Computed values

monoclinic Sr2Pd2TeSeO12 (space group C2) by r2SCAN meta-GGA → mean electron effective mass 2.41 m_e
orthorhombic InSb (space group Cmcm), -1% biaxial strain in the (100) plane by r2SCAN meta-GGA → volume 28.3 Å³/atom; vs experiment: unstrained InSb (F-43m): volume = 33.98 Å³/atom (diffraction)
hexagonal Zr3IrCoNiAl3 (space group P-62c) by r2SCAN meta-GGA → density 7.534 g/cm³, mean distance to the nearest neighbour 2.595 Å, lattice constant a 7.036 Å, lattice constant c 6.832 Å
Li2PbF6 (space group P-31m) by BLYP (remark: doubtful) → hole mass (harmonic mean over directions) 7.725 m_e
orthorhombic IrCo2Cu2Al (space group Imm2), at 12 GPa by v2-sregTM → density of states within about 0.2 eV of the Fermi level 0.755 states/eV per atom, spin polarisation near the Fermi level -32.12 %, largest spin moment on one atom 1.412 μB
AuInGeSe2S2 (space group C2), -1.6% uniaxial strain along [100] by r2SCAN meta-GGA → calculated smallest direct gap 1.158 eV
trigonal TaFeTe2 (space group P3m1), spins 120° spiral by DFT-LDA → net magnetic moment 0.00 μB/atom
MgMnPd2 (space group R-3m) by HSE12s → net magnetic moment 0.00 μB/atom
trigonal BaTaCoO6 (space group P312) by DFT-LDA (remark: doubtful: it includes the strain energy of another functional's geometry) → formation energy -2.34 eV/atom
InTe (space group Fm-3m), -2.4% uniaxial strain along [111] by HSE06 hybrid DFT → density of states within about 0.2 eV of the Fermi level 0.431 states/eV per atom, mean Fermi velocity 10.56 10⁵ m/s
ScPd5Sb (space group P4/mmm) by HSE06 hybrid DFT → formation energy -0.90 eV/atom
rhombohedral CsRhSe2 (space group R-3m) by MACE-MPA-0 (machine-learned potential) → shear modulus (Hill average) 23.31 GPa, Young's modulus (Hill average) 59.71 GPa, elastic constant C11 95.67 GPa, elastic constant C12 31.10 GPa, elastic constant C13 26.40 GPa, elastic constant C33 60.87 GPa
Ag2Co2TeO6 (space group C2/m) by HSE06 hybrid DFT → largest spin moment on one atom 2.709 μB
Co3GaC (space group Pm-3m) by r2SCAN meta-GGA → formation energy 0.02 eV/atom
tetragonal Fe2ZnSi (space group P4/mmm), +4.5% uniaxial strain along [001], other dimensions held by PBEsol+SOC → net magnetic moment 0.36 μB/atom
monoclinic PNO2F6 (space group C2/m), at 2 GPa by HSE06+D3 → calculated band gap 5.92 eV